Calculated properties

mBEEF predicts that PdAuAg<sub>2</sub>Sn<sub>6</sub> [P2, No. 3] (+1.6% uniaxial deformation along [100]) has a calculated band gap E<sub>g</sub> of 0.00 eV.
LDA predicts that Nb2TiSiC4 [P3m1] has an E<sub>f</sub> of 0.03 eV per atom.
PBEsol gives Pm2O3 [P-3m1] (remark: 4f levels left out) a calculated direct gap E<sub>g</sub>,dir of 4.196 eV.
PBEsol predicts that epsilon-Au<sub>3</sub>In has a density of states within about 0.2 eV of the Fermi energy of 0.314 states/eV per atom.
PET-MAD-S 1.6 (machine-learned potential) predicts that Fr<sub>2</sub>AsOF<sub>5</sub> [I4mm, No. 107] (pressure: 3 GPa) has a V/N of 19.1 A^3/atom.
r²SCAN gives Sc<sub>4</sub>Au<sub>3</sub>Cu [P4/mmm, No. 123] an E<sub>f</sub> of -0.73 eV per atom.
PBEsol predicts that ordered Ba<sub>3</sub>As<sub>1.5</sub>P<sub>0.5</sub> [Cm, No. 8] has a mean first-shell distance at the Ba site of 3.607 Å.
BEEF-vdW gives ScTiRu [P-62m, No. 189] (remark: doubtful: it includes the strain energy of another functional's geometry) an E<sub>f</sub> of -0.38 eV per atom.
rSCAN predicts that CsAg2Br3 [Cmcm] (remark: doubtful: it includes the strain energy of another functional's geometry) has an E<sub>f</sub> of -1.05 eV per atom.
SevenNet-l3i5 (machine-learned potential) predicts that Ti<sub>2</sub>Co<sub>3</sub>Cu<sub>2</sub> [R3m, No. 160] has a G<sub>VRH</sub> of 27.15 GPa, an isotropic Young's modulus in the Voigt–Reuss–Hill (VRH) scheme of 77.35 GPa, a c<sub>11</sub> of 224.1 GPa, a c<sub>12</sub> of 130.6 GPa, a c<sub>13</sub> of 139.7 GPa and a c<sub>33</sub> of 286.8 GPa.
SevenNet-0 (machine-learned potential) predicts that AuAlSnSe<sub>4</sub> [C2, No. 5] (ordered variant in I-4) has a V/N of 26.9 A^3/atom.
HSE06 predicts that beta-bismuth niobate ((010) plane strained biaxially by +0.5%) has a calculated band gap E<sub>g</sub> of 3.88 eV. Measurements on BiNbO4 (P-1) find an optical gap of 3.36 eV (at an unstated temperature, by diffuse reflectance, on a polycrystal).
r²SCAN predicts that La3Pt2O7 [I4/mmm] has a density of states within about 0.4 eV of the Fermi energy of 0.116 states/eV per atom.
rVV10 gives C6H6N2O2Te [P-1] (at 0.5 GPa) a calculated direct gap E<sub>g</sub>,dir of 2.001 eV.
r²SCAN gives Au<sub>2</sub>AgPd<sub>2</sub>Zn<sub>2</sub> [C2/m, No. 12] a mass per unit volume of 12.84 g/cm^3, a nearest-neighbor distance averaged over all atoms of 2.629 Å, a lattice parameter a of 11.08 Å, a b of 2.921 Å, a unit-cell edge length c of 7.002 Å and a conventional unit cell angle β of 105.3 °.
r²SCAN+rVV10 gives Ag<sub>4</sub>Au<sub>5</sub>Zn [P2/m, No. 10] an E<sub>f</sub> of -0.10 eV per atom.